DFT results

C12H14CoF2N2O8 (C2/m) was studied in r²SCAN+rVV10, where its valence band effective density of states N_v at 300 K equals 4.1e+20 cm⁻³, its VB1–VB2 splitting in the spin channel of the VBM equals 0.15 eV and its ΔE to VB top of opposite spin equals 0.46 eV.
Within r²SCAN+rVV10, Ba2 Ga1 Sc1 Se5 (Cmc21) is found to have a formation energy of -1.86 eV atom⁻¹.
Within r²SCAN, Sr3Mg2Cu2P4 (P-3m1) is found to have an elastic stiffness constant C11 of 140 GPa, an elastic stiffness constant C12 of 37.3 GPa, an elastic stiffness constant C13 of 31.5 GPa, an elastic stiffness constant C33 of 110 GPa, an elastic stiffness constant C44 of 46.5 GPa and an elastic stiffness constant C14 of 2.5 GPa.
F3 Mg1 Na1 (Cmcm) was studied in r²SCAN with spin–orbit coupling, where its spin splitting ΔE_VB equals 0.00 meV, its valence-band spin-splitting strength α_v equals 0.00 eV Å, its conduction-band spin splitting equals 0.00 meV and its linear spin-splitting coefficient of the conduction band equals 0.00 eV Å.
PbSb2O6-type CaSb2O6 (P-31m) was studied in r²SCAN shifted to the HSE06 gap, where its direct-transition absorption onset at α = 1 × 10⁴ cm⁻¹ equals 5.13 eV, its theoretical E_onset − E_g equals 0.34 eV, its direct-transition absorption onset at α = 10 × 10⁴ cm⁻¹ equals 5.82 eV, its direct contribution to the absorption coefficient at 589 nm equals 0.00 per μm and its theoretical maximum power conversion efficiency of a 0.5 μm thick solar cell from direct absorption equals 0.0 %.
Within r²SCAN+U, C1 Cr1 Li2 O7 P1 (P21) is found to have a maximum integrated spin magnetization within an atomic sphere of 2.44 Bohr magnetons and a stabilization energy of the best altermagnetic state over the best competing magnetic state of -0.7 meV per magnetic atom.
Mg1 O5 Te2 (Pbcn) was studied in r²SCAN with spin–orbit coupling, where its r2SCAN band gap with spin-orbit coupling equals 2.69 eV.
Within r²SCAN, Nb1 Ni1 Pt1 V1 (Pmmm) is found to have a width of the photon-energy range with hyperbolic dispersion of 0.00 eV and a mean interband ε″ (800–2500 nm) of 47.
Within r²SCAN, Ba2YAlO5 (P21/c) is found to have a bandgap pressure coefficient α_P of 103 meV/GPa, a theoretical bandgap volume deformation potential α_V of -8.22 eV, a theoretical rate of change of the minimum vertical gap with the natural logarithm of volume of -8.54 eV and a bulk modulus B of 79.4 GPa.
Cr1 F6 Sr1 Tl1 (Imma) was studied in HSE, where its theoretical direct gap E_g^dir equals 4.53 eV and its theoretical band gap with SOC equals 4.41 eV.
Within r²SCAN+rVV10, Ce3 K3 Pu1 S8 (R-3m) is found to have a density of states at the Fermi level of 1.00 per eV per atom.
Within r²SCAN with spin–orbit coupling, KLiZnP2O7 (Pmc21) is found to have a spin splitting ΔE_VB of 2 meV and a conduction-band spin splitting of 0.00 meV.
Within r²SCAN+rVV10, C8H2Br4S2 (C2/c) is found to have an average volume per atom of 17.3 A^3/atom. As measured, it has a volume of 18.15 Å³/atom (293 K, diffraction).
Al3 Cu1 Ge2 Sc2 Y1 (Amm2) was studied in r²SCAN, where its mean interband ε″ (800–2500 nm) equals 25.
Li8 Nb7 O24 Ta1 (R3) was studied in r²SCAN, where its energy offset between the first and second valence bands equals 0.00 eV.
Al3 Mg6 Sr2 (P-62m) was studied in r²SCAN, where its nearest-neighbour Mg–Al distance equals 2.79 angstrom and its nearest-neighbour Sr–Mg distance equals 3.53 angstrom.